Within DFT-PBE, Sb(Nb) in NbMoSe2Te2 (space group P-6m2, #187) (substituted fraction x = 1/4) (remark: doubtful) is found to have a DOS near E_F (about ±0.4 eV) of 0.328 states/eV per atom.
Neutral In(i) in Ti4InAlC2 (space group P-6m2, #187) (vs. pure elements, 32 atoms/cell) was studied in PET-OMat-S (machine-learned potential), where its E_f equals 2.13 eV.
Within PBE0@PBE, Se substituting for I in KIF4 (space group Fmmm) (1 in 4) is found to have a computed HOMO-LUMO gap of 3.313 eV, a total spin magnetic moment of the cell of 1 Bohr magnetons and a highest spin moment of any atom of 0.369 Bohr magnetons.
Neutral H(i) in InGa2P3 (space group I-4m2, #119) (30-atom supercell) was studied in DFT-PBEsol, where its maximum change in position of a host atom equals 0.485 Å.
A sheet of PbPTe3 (space group R-3) (1 layer) was studied in HSE06@PBE, where its computed E_g (direct) equals 1.788 eV.
Within DFT-HSE06, the (11-20) surface of B2AsSb (space group R3m) (7.1 Å film) is found to have an ionisation energy of 5.41 eV.
F substituting for O (1-fold site) in PbTi2SnO6 (space group P4mm) (16.7% F) was studied in HSEsol, where its computed HOMO-LUMO gap equals 1.465 eV, its total spin magnetic moment of the cell equals 0.990 Bohr magnetons and its highest spin moment of any atom equals 0.892 Bohr magnetons.
Neutral V(K) in KPb2 (space group Fd-3m, #227) (24-atom supercell) was studied in PBEsol+D3(BJ), where its DOS near E_F (about ±0.4 eV) equals 0.380 states/eV per atom.
Within DFT-PBEsol, the (010) surface of In3PSb2 (space group Imm2) (6.7 Å film) is found to have an ionisation energy of 4.80 eV.
Within DFT (LDA), a two-dimensional crystal of TaWSe4 (space group C2/m, #12) (layer count 2) is found to have a DOS near E_F (about ±0.2 eV) of 0.551 states/eV per atom.
Within DFT-PBE, neutral Al(i) in GaAlN2 (space group P3m1, #156) (vs. pure elements, 36 atoms/cell) is found to have an E_f of 7.17 eV.
Within DFT-r2SCAN, In2MoO6 (001) (space group P4_2/mnm, #136) (t_film = 9.6 Å) is found to have an ionisation energy of 5.06 eV.
F(O) (next to 1 Ga and 3 In) in InGaZnO4 (space group R3m, #160) (substituted fraction x = 1/16) was studied in DFT-PBE, where its energy of substitution equals -0.18 eV.
PbFI (space group P4/nmm) was studied in GLLB-SC, where its computed E_g (direct) equals 3.415 eV.
zinc-blende SiGe (space group F-43m) was studied in GFN1-xTB (tight binding), where its bulk modulus equals 76 GPa.
Within PBE+D3(BJ), Bi(Mo) in WMoSe4 (space group P-6m2, #187) (doped at 1 in 4, biaxially strained by +2.4% in the (0001) plane) is found to have an energy of substitution of 4.80 eV.
Within DFT-PBE, P(O) (3-fold site) in orthorhombic SrCuO2 (with 6.25% phosphorus) is found to have a cell parameter a of 3.706 Å, a b lattice parameter of 16.45 Å, a cell length c of 3.984 Å, a mean dopant-site bond length (CN = 3) of 2.214 Å and a volume change per atom of 2.222 %.
P(O) in MgO (space group I4/mmm, #139) (doped at 1 in 27, biaxially strained by +0.8% in the (001) plane) was studied in DFT (LDA) (remark: doubtful: it includes the strain energy of another functional's geometry), where its energy of substitution equals 10.15 eV.
Within DFT (LDA), ScNbCo2Sb2 (11-20) (space group R3m, #160) (t_film = 8.3 Å) is found to have an ionisation energy of 4.40 eV.
Within PBE+D3(BJ), SnSiO4 (010) (space group Cmmm, #65) (t_film = 12.9 Å) is found to have a computed band-gap energy of 1.54 eV.
Within PW91, the (0001) surface of beta-Si3N4 (space group P63/m) (4.4 Å film) is found to have a computed E_g (direct) of 1.337 eV. When bulk Si3N4 (Fd-3m) is measured, the band gap is 5.05 eV.
Within DFT-PBE, trirutile MgTa2O6 (001) (t_film = 13.8 Å) is found to have an electron affinity χ of 4.61 eV.
Cd2SeS (100) (space group Pmn2_1, #31) (t_film = 6.4 Å) was studied in DFT-r2SCAN, where its average nearest-neighbor distance equals 2.524 Å, its slab thickness between the outermost nuclei equals 4.688 Å and its closest atom–atom distance equals 2.471 Å.
Within DFT-r2SCAN, a neutral V vacancy in VMoN2 (space group P-3m1) (36-atom cell) is found to have a DOS near E_F (about ±0.4 eV) of 0.428 states/eV per atom.
A neutral W vacancy in WMoGe2Si2 (space group P4mm) (24-atom cell, from the pure elements) was studied in PET-MAD-S 1.6 (machine-learned potential), where its E_f equals 2.75 eV.
LiInSe2 (010) (space group Pna2_1, #33) (t_film = 4.3 Å) was studied in DFT-PBE, where its specific surface energy equals 0.31 J/m².
Within DFT-PBE, CoCu (11-20) (space group P-6m2, #187) (t_film = 8.6 Å) (remark: doubtful: it includes the strain energy of another functional's geometry) is found to have a specific surface energy of 2.40 J/m².
Within DFT-PBEsol, TaAsP (space group Cm, #8) is found to have an average distance d_avg from Ta to the 11 nearest atoms of 2.790 Å.
A film, in (100) orientation, of WMoSi4 (~8 Å thick ({001} of the parent tetragonal lattice)) was studied in DFT-r2SCAN, where its work function equals 4.60 eV.
Within SCAN, Sc3AlN4 (010) (space group P2_1/m, #11) (t_film = 4.6 Å) is found to have a computed band-gap energy of 1.48 eV.
Within revPBE, P substituting for S (site 2 of 5) in a sheet of Hf2Zr3S10 (1 in 20) is found to have a computed widest DOS gap near the Fermi level E_F of 0.947 eV and a computed HOMO-LUMO gap of 0.000 eV.
Within PET-OMat-S (machine-learned potential), TaNbP2 (space group Cm, #8) is found to have a volume per atom of 16.0 A^3/atom.